DFT results

Compound  Space group  System  experiment  Functional  Remark  Result
LiGe3AsTe5  #160  -  -  r²SCAN+rVV10  -  modulus of rigidity 24 GPa; elastic modulus (E) 60 GPa
YSeS  Immm  -  -  HSE06  -  calculated E_gap 1.25 eV
ordered Nd2Zr1.5Ti0.5O7  #166  (11-20) facet  -  r2SCAN  -  surface energy 1.26 J/m^2
LaYbS3  Cmcm  (130) surface  -  r²SCAN+rVV10  -  ionization energy 5.04 eV
V4ZnCu3O14  #1  -  -  r²SCAN+U  -  K0 72 GPa
Nb2Mg4O9  #165  (0001) facet  -  r2SCAN  -  ionization energy 5.69 eV
Ni3MnSc2  #194  (10-12) facet  -  r2SCAN  -  vacuum work function 3.44 eV
YTe  #194  -  YTe (Fm-3m): bulk modulus = 67 GPa (powder, high-pressure energy-dispersive XRD)  r²SCAN+rVV10  -  K0 67 GPa
Au2Er  #139  (110) facet  -  RPBE  on (110), next to Er  dissociation barrier of adsorbed CO2 (RPBE) 1.52 eV; dissociative adsorption barrier of gas-phase CO2 (RPBE) 1.04 eV; CO2 dissociation TS energy (RPBE) 1.04 eV
FeRh4  I4/m  -  -  r2SCAN  -  max. atomic moment 3.34 μ_B; μ_0M_s 0.00 T; abs(P(EF)) 0.00 %; ferromagnetic stabilization energy relative to the lowest competing magnetic order -44 meV per magnetic atom
Al2MgGeN4  #31  (010) facet  -  r2SCAN  about 0.5 eV less on a face of like energy  semilocal ionization energy 5.84 eV; semilocal EA 1.73 eV
HgCu2GeTeS3  #8  -  -  HSE06  -  formation enthalpy -0.34 eV atom⁻¹
SnTiO4  #109  -  -  r2SCAN  -  formation enthalpy -2.56 eV atom⁻¹
Zr2Hf4N5  #12  -  -  r2SCAN  -  calculated E_gap 0.00 eV
NbPr3O4Br6  #176  -  -  r²SCAN+rVV10  -  formation enthalpy -2.71 eV atom⁻¹
SnPd5Sc  #123  -  -  r2SCAN  -  modulus of rigidity 56 GPa; elastic modulus (E) 148 GPa